First-principles data

With r2SCAN, we obtain for Fe3Te4 (#148) a bulk modulus B0 of 35 GPa. Calculations on Pd5PbSb (#123) with r2SCAN yield a bulk modulus B0 of 139 GPa. With r²SCAN+D4, we obtain for trizirconium tetranitride (#62) a bulk modulus B0 of 209 GPa. When Zr3N4 (I-43d) is measured, the bulk modulus is 217 GPa (give or take 20, corrected for porosity, by picosecond laser ultrasonics, on a porous, oxygen-bearing polycrystal). Calculations on Li2HgSnSe4 (#121) with r²SCAN+rVV10 yield a bulk modulus B0 of 37 GPa. Calculations on Y24Cu7TiO48 (#1) with r²SCAN+U yield a bulk modulus B0 of 147 GPa. With r2SCAN, we obtain for TmFe4Si2 (#58) a bulk modulus B0 of 142 GPa. With r²SCAN+rVV10, we obtain for Li2CdSn2 (I41/amd) a bulk modulus B0 of 43 GPa. Calculations on ReGa31Sb8As24 (#160) with r2SCAN yield a bulk modulus B0 of 67 GPa. Calculations on magnesium germanium diphosphide (#122) with r2SCAN yield a bulk modulus B0 of 71 GPa. With r2SCAN, we obtain for ordered ScSe0.5S0.5 (#160) a bulk modulus B0 of 97 GPa. Calculations on LiNi4Al8 (#139) with r²SCAN+rVV10 yield a bulk modulus B0 of 127 GPa. Calculations on K9Y3Si12O32F2 (#2) with r2SCAN yield a bulk modulus B0 of 59 GPa. With r²SCAN+U, we obtain for ZnCoSi2O6 (#15) a bulk modulus B0 of 103 GPa. Calculations on Cs3Ca2I2Cl5 (#139) with r2SCAN yield a bulk modulus B0 of 19 GPa. With r²SCAN+rVV10, we obtain for Li2HgSnTe4 (#121) a bulk modulus B0 of 29 GPa. Calculations on BaMo3O10 (P21/c) with r2SCAN yield a bulk modulus B0 of 51 GPa. With r²SCAN+rVV10, we obtain for BeSO4 (I-4) a bulk modulus B0 of 39 GPa. Calculations on LiCu2P2 (#139) with r2SCAN yield a bulk modulus B0 of 100 GPa. Calculations on Ni3Zn (P63/mmc) with r2SCAN yield a bulk modulus B0 of 191 GPa. Calculations on MgCdGe (#189) with r2SCAN yield a bulk modulus B0 of 61 GPa. With r2SCAN, we obtain for Ho3Cu7Si4 (#12) a bulk modulus B0 of 122 GPa. Calculations on As2Te2S (#166) with r2SCAN yield a bulk modulus B0 of 26 GPa. With r2SCAN, we obtain for Ba2Al7Si (#115) a bulk modulus B0 of 55 GPa. With r2SCAN, we obtain for ScZr7 (Immm) a bulk modulus B0 of 85 GPa. Calculations on HoGeSi (Cmcm) with r2SCAN yield a bulk modulus B0 of 85 GPa. With r2SCAN, we obtain for MgNi3P2 (C2/m) a bulk modulus B0 of 159 GPa. Calculations on Fe3Ni5 (#139) with r2SCAN yield a bulk modulus B0 of 203 GPa. With r2SCAN, we obtain for KBiTe2 (#166) a bulk modulus B0 of 28 GPa. With r²SCAN+rVV10, we obtain for Cu3NbTe4 (#121) a bulk modulus B0 of 61 GPa. With r2SCAN, we obtain for NbSn (#194) a bulk modulus B0 of 112 GPa. With r2SCAN, we obtain for ordered Zr0.9375Ti0.0625O2 (#1) a bulk modulus B0 of 186 GPa. Calculations on CaCuO2 (#123) with r²SCAN+U yield a bulk modulus B0 of 136 GPa. In experiments on CaCuO2 (P4/mmm), the bulk modulus is 96 GPa.